Computed values

| Formula | Space group | Case | Method | Atomic volume [A^3/atom] | experiment |
|---|---|---|---|---|---|
| In3Te4 | No. 166 | - | optB88-vdW | 31.8 | - |
| AgHg2InS4 | Cm | - | HSE06+D3 | 24.4 | - |
| La2AgCuW4O16 | P1 | - | HSE | 13.8 | - |
| ScAsTe | No. 62 | - | r²SCANh | 22.4 | - |
| tetragonal CoBa2Si2O7 | - | - | HSE | 15.3 | volume = 14.85 Å³/atom (293 K, diffraction) |
| IrB2 | No. 59 | - | GGA-PBEsol | 9.4 | - |
| RbZnAs | P-6m2 | - | r²SCAN+rVV10 | 27.8 | - |
| AlAg6Mg2 | No. 136 | - | r²SCAN | 17.1 | - |
| AlMgLiSe3 | No. 8 | - | r²SCAN | 24.1 | - |
| AgTi4N2 | No. 63 | - | r²SCAN | 12.8 | - |
| Al7Ga24InN32 | No. 1 | - | r²SCANh | 11.2 | - |
| Ga3In2As3S3 | No. 25 | - | r²SCAN+rVV10 | 24.5 | - |
| WZr16Pb15O48 | No. 1 | - | r²SCAN | 14.4 | - |
| GaCo4Ti3 | No. 166 | - | r²SCAN | 12.8 | - |
| PtRuV2 | No. 65 | - | r²SCAN | 13.8 | - |
| W2Mn3Ni3Li4O16 | No. 8 | - | r²SCAN+U | 10.2 | - |
| Ni7SrC32O32 | No. 146 | NM calculation | r²SCAN+rVV10 | 16.2 | - |
| Pd2LaP2 | No. 139 | - | r²SCAN | 17.6 | - |
| Ti2In2O7 | No. 227 | - | r²SCAN | 11.2 | - |
| Ti2GeSi3 | No. 59 | - | GGA-PBEsol | 14.3 | - |
| Sn6Ru4Ba | No. 121 | - | r²SCAN | 22.0 | - |
| Pt5Ge | No. 12 | - | DFT-LDA | 14.8 | - |
| ScFe10Si2 | C2/m | - | r²SCAN | 12.4 | - |
| Sc4AgZn3 | R-3m | - | r²SCAN | 18.9 | - |
| Mg4ZrN4 | P-1 | - | r²SCANh | 12.7 | - |
| Sc2Pt2O7 | No. 227 | - | r²SCAN | 10.9 | - |
| TaRh2Pd | I4/mmm | - | r²SCAN | 14.8 | - |
| Ti3GeO8 | P2/m | - | HSEsol | 9.8 | - |
| Ni4Sr3As4 | No. 71 | - | r²SCAN+rVV10 | 19.1 | - |
| LaN2 | No. 15 | - | r²SCAN | 14.7 | - |
| CuPdCa3 | No. 11 | - | r²SCAN | 25.9 | - |
| Y5P4S | No. 87 | - | r²SCAN+rVV10 | 22.4 | - |